[PET-MAD-S 1.6 (machine-learned potential)] rhombohedral Ra₄BiP₃H₄ (R3m): enthalpy of formation = -0.61 eV per atom
[PET-MAD-S 1.6+D3(BJ) (machine-learned potential)] tetragonal bismuth oxybromide: volume per atom = 20.8 Å^3/atom [lab value: volume = 20.64 Å³/atom (diffraction)]
[optB86b-vdW] monoclinic Al₂HfN₂ (C2/m): electronic DOS in a window of about ±0.4 eV centered on the Fermi energy = 0.288 states/eV per atom
[HSE06] trigonal BaLaAg₂Zn₂ (P-3m1): enthalpy of formation = -0.29 eV per atom
[r2SCAN+D3(BJ)-ATM] cubic perovskite rubidium magnesium chloride: computed electronic band gap = 5.25 eV
[r²SCAN] ScGa2AlN4 (I-4): static dielectric constant κ = 10.4
[rev-vdW-DF2] trigonal SnTi₂Te₆ (P-31m): volume per atom = 30.2 Å^3/atom
[r2SCAN+rVV10+SOC] hexagonal LaScNi₄In₂ (P-6m2): electronic DOS in a window of about ±0.2 eV centered on the Fermi energy = 0.647 states/eV per atom
[GGA-PBEsol] tetragonal Fr₂MnI₂Cl₄ (I4/mmm), -1% biaxial strain in the (001) plane: largest local magnetic moment (spin contribution) = 2.898 μ_B, ΔE vs. the undeformed cell = 0.444 meV per atom, average of the two in-plane principal stresses (tension taken as positive) = -0.212 GPa
[GGA-PBEsol] tetragonal Sr₂CoAuP (P4/mmm): electronic DOS in a window of about ±0.2 eV centered on the Fermi energy = 0.527 states/eV per atom, C11 = 108.7 GPa, C12 = 15.02 GPa, C13 = 0.55 GPa, C33 = 219.0 GPa, C44 = -0.04 GPa
[PET-OMat-S (machine-learned potential)] Li4AgI5 (R3m): C44 = 4.15 GPa, Poisson's ratio (Hill) = 0.370, isotropic aggregate V_P = 2.443 km s⁻¹, v_t (polycrystal) = 1.108 km s⁻¹, θ_D^el = 114.8 K
[LAK] tetragonal ScPS (P4/nmm) (remark: doubtful: it includes the strain energy of another functional's geometry): enthalpy of formation = -1.45 eV per atom
[MACE-MPA-0 (machine-learned potential)] tetragonal Zr₃V₃C₅N (P4/mmm): C44 = 124.6 GPa, Poisson's ratio (Hill) = 0.240, isotropic aggregate V_P = 8.350 km s⁻¹, v_t (polycrystal) = 4.885 km s⁻¹, θ_D^el = 722.1 K
[mBJ] Cd2Zn2S3Se (Amm2): direction-averaged hole mass m_h (harmonic mean) = 0.556 m_0
[PET-OMat-S (machine-learned potential)] AgInSn2 (P4/mmm): G_Hill = 20.03 GPa, Hill Young's modulus E_H = 51.93 GPa, C11 = 76.01 GPa, C12 = 12.32 GPa, C13 = 34.66 GPa, C33 = 69.06 GPa
[r²SCAN] FrLuSe2 (R-3m): cell parameter a = 4.176 Å, c-axis lattice parameter = 25.49 Å, density ρ = 7.194 g cm⁻³, mean NN distance = 3.046 Å
[r2SCAN-L] cubic MgHfCoGa (F-43m): enthalpy of formation = -0.19 eV per atom
[PET-OMat-S (machine-learned potential)] trigonal ordered In₁.₇₅Al₀.₂₅NP (P3m1): bulk modulus B = 79 GPa
[GGA-PBEsol] cubic Tl₂LiYI₆ (Fm-3m): lowest zone-center optical phonon frequency (negative if imaginary) = -41.93 cm⁻¹
[GGA-PBEsol] monoclinic Cd₃Ga₃As₃SeS₂ (Cm): m_e* = 0.04 m_0
[LDA] orthorhombic iridium diboride (Pmmn): electronic DOS in a window of about ±0.2 eV centered on the Fermi energy = 0.262 states/eV per atom
[PET-MAD-S 1.6 (machine-learned potential)] Hf8Rh2AgAu (I4/mmm): lowest zone-center optical phonon frequency (negative if imaginary) = 53.54 cm⁻¹
[SOGGA11-X] triclinic Au₂HPS₄ (P1), +3% biaxial strain in the (001) plane, other dimensions held: computed electronic band gap = 4.98 eV
[r²SCAN] stannite CuZn₂InS₄, +1.6% uniaxial strain along [110]: volume per atom = 20.5 Å^3/atom